Task: estimate the PET-OMAD-S (machine-learned potential) result for L12 TaRh3 in Pm-3m.
Answer: Poisson's ratio (Voigt–Reuss–Hill average) 0.262, longitudinal wave speed c_L in a polycrystal 5.728 km/s, v_t (polycrystal) 3.251 km/s and Debye temperature (elastic) 444.5 K

Q: What does GGA-PBEsol give for β-silicon carbide ((110)-plane biaxial strain: +2%)?
A: The Poisson's ratio (Voigt–Reuss–Hill average) is 0.145, the longitudinal wave speed c_L in a polycrystal is 11.80 km/s, the v_t (polycrystal) is 7.601 km/s and the Debye temperature (elastic) is 1128 K.
In experiments on unstrained SiC (3C, F-43m), the Debye temperature is 1200 K. In experiments on unstrained SiC (cubic, F-43m), the longitudinal speed of sound is 11.2 km/s. In experiments on unstrained SiC (phase not stated), the transverse speed of sound is 7600 m/s (ceramic, 1.8% porosity). In experiments on unstrained SiC (β, F-43m), the Poisson's ratio is 0.19.

Q: What does GGA-PBE give for YCu in Pm-3m?
A: The Poisson's ratio (Voigt–Reuss–Hill average) is 0.286, the longitudinal wave speed c_L in a polycrystal is 4.469 km/s, the v_t (polycrystal) is 2.446 km/s and the Debye temperature (elastic) is 294.5 K.
In the lab, it shows a Poisson's ratio of 0.3 (from measured elastic constants). In the lab, YCu (Pnma) shows a Debye temperature of 260 K (calorimetric, calorimetry 2-80 K).

Q: What does GGA-PBEsol give for KI in Fm-3m?
A: The Poisson's ratio (Voigt–Reuss–Hill average) is 0.288, the longitudinal wave speed c_L in a polycrystal is 2.548 km/s, the v_t (polycrystal) is 1.389 km/s and the Debye temperature (elastic) is 132.1 K.
When KI (Fm-3m) is measured, the Poisson's ratio is 0.289 (rock salt, single crystal, 295 K, Hill average of single-crystal constants, ultrasonic pulse), the longitudinal speed of sound is 2.496 km/s (NaCl structure, polycrystal, derived from elastic constants and density, VRH average), the transverse speed of sound is 1.371 km/s (NaCl structure, polycrystal, derived from elastic constants and density, VRH average) and the Debye temperature is 132 K (rocksalt, calorimetric, low-temperature limit).

Q: What does DFT-LDA give for BSb in F-43m?
A: The Poisson's ratio (Voigt–Reuss–Hill average) is 0.180, the empirically estimated Vickers hardness is 13.62 GPa, the longitudinal wave speed c_L in a polycrystal is 6.058 km/s, the v_t (polycrystal) is 3.784 km/s and the Debye temperature (elastic) is 478.3 K.

Q: What does GGA-PBEsol give for zincblende cadmium telluride in F-43m?
A: The Poisson's ratio (Voigt–Reuss–Hill average) is 0.348, the longitudinal wave speed c_L in a polycrystal is 3.215 km/s, the v_t (polycrystal) is 1.552 km/s and the Debye temperature (elastic) is 160.0 K.
As measured, it has a Poisson's ratio of 0.41 (zincblende), a longitudinal speed of sound of 3.4 km/s (zincblende, 300 K), a transverse speed of sound of 1.7 km/s (zincblende, 300 K) and a Debye temperature of 162.7 K (single crystal, from elastic constants).

Q: What does GGA-PBEsol give for W2CoNi intermetallic in Pmmm?
A: The Poisson's ratio (Voigt–Reuss–Hill average) is 0.304, the longitudinal wave speed c_L in a polycrystal is 5.489 km/s, the v_t (polycrystal) is 2.911 km/s and the Debye temperature (elastic) is 413.8 K.

Q: What does GGA-PBEsol give for C15 CaPd2?
A: The Poisson's ratio (Voigt–Reuss–Hill average) is 0.323, the longitudinal wave speed c_L in a polycrystal is 4.686 km/s, the v_t (polycrystal) is 2.394 km/s and the Debye temperature (elastic) is 302.8 K.

Task: estimate the GGA-PBEsol result for NaCl-type potassium bromide.
Answer: Poisson's ratio (Voigt–Reuss–Hill average) 0.276, longitudinal wave speed c_L in a polycrystal 3.069 km/s, v_t (polycrystal) 1.706 km/s and Debye temperature (elastic) 172.6 K
Measurements on KBr (Fm-3m) find a Poisson's ratio of 0.275 (rock salt, 300 K, Hill average of single-crystal constants, ultrasonic pulse), a longitudinal speed of sound of 3.08 km/s (at 298 K), a transverse speed of sound of 1.7 km/s (at 298 K) and a Debye temperature of 173 K (0 K).

Task: estimate the GGA-PBE result for silicon-I.
Answer: Poisson's ratio (Voigt–Reuss–Hill average) 0.215, longitudinal wave speed c_L in a polycrystal 8.694 km/s, v_t (polycrystal) 5.240 km/s and Debye temperature (elastic) 631.0 K
Experimentally, it has a Poisson's ratio of 0.28 (cubic), a longitudinal speed of sound of 9.05 km/s (average value), a transverse speed of sound of 5.34 km/s and a Debye temperature of 658 K (value at 0 K).

Task: estimate the PET-OMAD-S (machine-learned potential) result for CsCl-type ruthenium monosilicide in Pm-3m.
Answer: Poisson's ratio (Voigt–Reuss–Hill average) 0.302, longitudinal wave speed c_L in a polycrystal 6.784 km/s, v_t (polycrystal) 3.610 km/s and Debye temperature (elastic) 520.1 K

Task: estimate the GGA-PBEsol result for rocksalt strontium sulfide in Fm-3m ((001)-plane biaxial strain: -1.5%).
Answer: Poisson's ratio (Voigt–Reuss–Hill average) 0.246, longitudinal wave speed c_L in a polycrystal 5.302 km/s, v_t (polycrystal) 3.078 km/s and Debye temperature (elastic) 343.7 K

Q: What does GGA-PBEsol give for antiperovskite Sc3InC in Pm-3m?
A: The Poisson's ratio (Voigt–Reuss–Hill average) is 0.174, the longitudinal wave speed c_L in a polycrystal is 6.845 km/s, the v_t (polycrystal) is 4.299 km/s and the Debye temperature (elastic) is 534.8 K.

Task: estimate the GGA-PBE result for carbon in Fd-3m.
Answer: Poisson's ratio (Voigt–Reuss–Hill average) 0.071, empirically estimated Vickers hardness 78.52 GPa, longitudinal wave speed c_L in a polycrystal 17.93 km/s, v_t (polycrystal) 12.18 km/s and Debye temperature (elastic) 2215 K
Measurements on it find a Poisson's ratio of 0.0704 (cubic, 298 K), a Vickers hardness of 7000 kgf/mm², or 68.65 GPa (diamond), a longitudinal speed of sound of 18000 m/s, or 18 km/s (diamond, average value), a transverse speed of sound of 12.31 km/s (cubic, 298 K, quasi-isotropic) and a Debye temperature of 1860 K (diamond, approximate value).

Q: What does GGA-PBEsol give for zincblende zinc sulfide (under 5 GPa)?
A: The Poisson's ratio (Voigt–Reuss–Hill average) is 0.349, the longitudinal wave speed c_L in a polycrystal is 5.722 km/s, the v_t (polycrystal) is 2.756 km/s and the Debye temperature (elastic) is 350.7 K.
When ZnS (F-43m) at ambient pressure is measured, the Poisson's ratio is 0.28 (Cleartran) and the transverse speed of sound is 2.78 km/s (from the shear modulus and density). When ZnS (β (cubic), F-43m) at ambient pressure is measured, the Debye temperature is 340 K (single crystal). When ZnS (β, F-43m) at ambient pressure is measured, the longitudinal speed of sound is 5.51 km/s.

Task: estimate the GGA-PBEsol result for A15 Ti3Pt.
Answer: Poisson's ratio (Voigt–Reuss–Hill average) 0.334, longitudinal wave speed c_L in a polycrystal 5.326 km/s, v_t (polycrystal) 2.662 km/s and Debye temperature (elastic) 357.2 K

Q: What does GGA-PBE give for NaCl-type lithium hydride?
A: The Poisson's ratio (Voigt–Reuss–Hill average) is 0.078, the longitudinal wave speed c_L in a polycrystal is 10.65 km/s, the v_t (polycrystal) is 7.202 km/s and the Debye temperature (elastic) is 1167 K.
Measurements on it find a Poisson's ratio of 0.08 (polycrystal, 298 K, 7Li isotope, ultrasound), a longitudinal speed of sound of 10.67 km/s (polycrystal, 298 K, 6Li isotope, ultrasound), a transverse speed of sound of 7.18 km/s (polycrystal, 298 K, 6Li isotope, ultrasound) and a Debye temperature of 936 K (0 to 298 K, calorimetric, average over temperature range).

Q: What does GGA-PBEsol give for antifluorite sodium oxide?
A: The Poisson's ratio (Voigt–Reuss–Hill average) is 0.231, the longitudinal wave speed c_L in a polycrystal is 6.134 km/s, the v_t (polycrystal) is 3.626 km/s and the Debye temperature (elastic) is 494.3 K.

Task: estimate the GGA-PBEsol result for boron nitride in F-43m.
Answer: Poisson's ratio (Voigt–Reuss–Hill average) 0.123, empirically estimated Vickers hardness 58.62 GPa, longitudinal wave speed c_L in a polycrystal 16.04 km/s, v_t (polycrystal) 10.52 km/s and Debye temperature (elastic) 1901 K
In the lab, BN (F-43m) shows a Poisson's ratio of 0.12 (cubic), a Knoop hardness of 4500 kgf/mm², or 44.13 GPa (cubic, 298 K), a longitudinal speed of sound of 16365 m/s, or 16.365 km/s (cubic, polycrystal, sintered single-phase compact), a transverse speed of sound of 11200 m/s (zinc blende, orientational average, inelastic X-ray scattering) and a Debye temperature of 1700 K (zincblende, derived from infrared spectrum, infrared spectroscopy).

Q: What does GGA-PBEsol give for Ca2Ge in Fm-3m?
A: The Poisson's ratio (Voigt–Reuss–Hill average) is 0.229, the longitudinal wave speed c_L in a polycrystal is 5.004 km/s, the v_t (polycrystal) is 2.968 km/s and the Debye temperature (elastic) is 314.8 K.

Task: estimate the GGA-PBEsol result for FeSi-type PdGa.
Answer: Poisson's ratio (Voigt–Reuss–Hill average) 0.337, longitudinal wave speed c_L in a polycrystal 4.822 km/s, v_t (polycrystal) 2.391 km/s and Debye temperature (elastic) 327.4 K

Task: estimate the GGA-PBEsol result for TiSiC2 in P-4m2 ((110)-plane biaxial strain: -1%).
Answer: Poisson's ratio (Voigt–Reuss–Hill average) 0.365, longitudinal wave speed c_L in a polycrystal 8.684 km/s, v_t (polycrystal) 4.001 km/s and Debye temperature (elastic) 593.8 K

Task: estimate the DFT-LDA result for alpha-calcium fluoride.
Answer: Poisson's ratio (Voigt–Reuss–Hill average) 0.298, longitudinal wave speed c_L in a polycrystal 6.937 km/s, v_t (polycrystal) 3.720 km/s and Debye temperature (elastic) 531.8 K
As measured, it has a Poisson's ratio of 0.29 (fluorite), a longitudinal speed of sound of 6.68 km/s (fluorite, isotropic polycrystal average), a transverse speed of sound of 3.659 km/s (fluorite, 298 K, Hill average of single-crystal constants, pulse ultrasonic) and a Debye temperature of 479 K (fluorite, calorimetric).

Task: estimate the GGA-PBEsol result for ZB indium phosphide (under uniaxial strain of +2.4% in the [110] direction).
Answer: Poisson's ratio (Voigt–Reuss–Hill average) 0.284, longitudinal wave speed c_L in a polycrystal 4.747 km/s, v_t (polycrystal) 2.606 km/s and Debye temperature (elastic) 293.6 K
As measured, InP (zincblende, F-43m) has a Poisson's ratio of 0.369 (single crystal, 300 K, stress and transverse strain within {111} plane, from measured elastic constants, ultrasonic wave velocities). As measured, unstrained InP (F-43m) has a longitudinal speed of sound of 5.16 km/s. As measured, unstrained InP (zincblende, F-43m) has a transverse speed of sound of 3.1 km/s (300 K) and a Debye temperature of 321 K (0 K).

Q: What does GGA-PBEsol give for CaNiCl3 (calcium nickel chloride) in Pm-3m?
A: The Poisson's ratio (Voigt–Reuss–Hill average) is 0.385, the longitudinal wave speed c_L in a polycrystal is 4.810 km/s, the v_t (polycrystal) is 2.080 km/s and the Debye temperature (elastic) is 259.7 K.

Q: What does GGA-PBEsol give for zinc-blende ZnSe in F-43m (at 0.5 GPa)?
A: The Poisson's ratio (Voigt–Reuss–Hill average) is 0.316, the longitudinal wave speed c_L in a polycrystal is 4.435 km/s, the v_t (polycrystal) is 2.303 km/s and the Debye temperature (elastic) is 273.2 K.
Experimentally, ZnSe (F-43m) at ambient pressure has a longitudinal speed of sound of 4.27 km/s (298 K) and a transverse speed of sound of 2.46 km/s. Experimentally, ZnSe (cubic, F-43m) at ambient pressure has a Debye temperature of 273 K (300 K). Experimentally, ZnSe (sphalerite, F-43m) at ambient pressure has a Poisson's ratio of 0.28 (CVD material).

Task: estimate the GGA-PBEsol result for cubic boron arsenide in F-43m (under 4 GPa).
Answer: Poisson's ratio (Voigt–Reuss–Hill average) 0.165, longitudinal wave speed c_L in a polycrystal 7.870 km/s, v_t (polycrystal) 4.986 km/s and Debye temperature (elastic) 691.0 K
When BAs (cubic, F-43m) at ambient pressure is measured, the Poisson's ratio is 0.22. When BAs (zincblende, F-43m) at ambient pressure is measured, the Debye temperature is 800 K.

Task: estimate the GGA-PBEsol result for Lu3PbC (lutetium lead carbide) in Pm-3m.
Answer: Poisson's ratio (Voigt–Reuss–Hill average) 0.195, longitudinal wave speed c_L in a polycrystal 3.964 km/s, v_t (polycrystal) 2.440 km/s and Debye temperature (elastic) 290.5 K

Q: What does GGA-PBEsol give for antifluorite sodium selenide?
A: The Poisson's ratio (Voigt–Reuss–Hill average) is 0.249, the longitudinal wave speed c_L in a polycrystal is 4.135 km/s, the v_t (polycrystal) is 2.391 km/s and the Debye temperature (elastic) is 266.9 K.

Task: estimate the GGA-PBEsol result for rock-salt LaP in Fm-3m.
Answer: Poisson's ratio (Voigt–Reuss–Hill average) 0.253, longitudinal wave speed c_L in a polycrystal 5.143 km/s, v_t (polycrystal) 2.958 km/s and Debye temperature (elastic) 327.3 K

Q: What does GGA-PBEsol give for Ti3InGe (titanium indium germanide) in Pm-3m?
A: The Poisson's ratio (Voigt–Reuss–Hill average) is 0.309.

Q: What does GGA-PBEsol give for rocksalt rubidium bromide in Fm-3m?
A: The Poisson's ratio (Voigt–Reuss–Hill average) is 0.286, the longitudinal wave speed c_L in a polycrystal is 2.600 km/s, the v_t (polycrystal) is 1.424 km/s and the Debye temperature (elastic) is 138.1 K.
Measurements on RbBr (Fm-3m) find a Poisson's ratio of 0.267 (298.15 K), a longitudinal speed of sound of 2.58 km/s (298 K), a transverse speed of sound of 1.4 km/s (at 298 K) and a Debye temperature of 131 K (calorimetric, limit T to 0 K).